Computed values

When HgPbS2 (space group R3m, No. 160) is calculated with PBE+D3(BJ) (remark: without LO-TO splitting), the highest zone-center phonon is 240 cm⁻¹.
When Co3Ge3MnPb (space group R3, No. 146) is calculated with MACE-MPA-0 (machine-learned potential), the shear modulus (Hill average) is 36.75 GPa, the Young's modulus (Hill average) is 98.31 GPa, the elastic constant C11 is 160.2 GPa, the elastic constant C12 is 73.32 GPa, the elastic constant C13 is 73.41 GPa and the elastic constant C33 is 148.2 GPa.
When Mn3SeTe2 (space group Imm2, No. 44) is calculated with PBEsol (remark: doubtful), the formation energy is 0.05 eV per atom.
We ran PBEsol on HgP2Rb4 (space group R-3m, No. 166) and found that its electron effective mass is 0.28 electron masses.
When InGa3P4 (space group R3m) (+3% biaxial strain in the (0001) plane, other dimensions held) is calculated with MS2, the hole mass (harmonic mean over directions) is 0.239 m_e.
When alpha-Zr (space group P63/mmc, No. 194) (under +1.12% shear between [0001] and [1-100]) is calculated with WC, the density of states within about 0.2 eV of the Fermi level is 1.044 states/eV per atom and the mean Fermi velocity is 3.203 10⁵ m/s.
When BaNa2Si4 (space group Ima2, No. 46) is calculated with PBE, the lattice constant a is 9.550 Å, the lattice constant b is 18.07 Å, the lattice constant c is 8.549 Å, the density is 2.662 g/cm³ and the mean distance to the nearest neighbour is 2.710 Å. Experiment gives BaNa2Si4 (Ima2) a = 9.524, b = 17.98, c = 8.57 Å (296 K, diffraction, on the paper's own axes).
We ran CHGNet 0.3.0 (machine-learned potential) on beta-Cu2O7P2 ((100) plane strained biaxially by +0.5%) (remark: not the ground state) and found that its volume is 11.8 Å³ per atom. Experiment gives unstrained Cu2O7P2 (C2/m) a volume of 10.91 Å³/atom (diffraction).
We ran PBE on BiFe3O8 (space group R-3m, No. 166) and found that its largest spin moment on one atom is 1.549 μB.
We ran r2SCAN on LuAg2GaO4 (space group P1) and found that its hole mass (harmonic mean over directions) is 1.918 m_e.
We ran SCAN on cubic CsI ((110) plane strained biaxially by -1.2%) and found that its energy relative to the unstrained cell is 1.209 meV/atom and its mean in-plane stress, positive in tension is -0.335 GPa.
We ran PBE+D3(BJ) on AgK5Se3 (space group P-62m, No. 189) (ε_biax = +1.5% in the (0001) plane, all other strains zero) and found that its energy relative to the unstrained cell is 2.715 meV/atom and its mean in-plane stress, positive in tension is 0.789 GPa.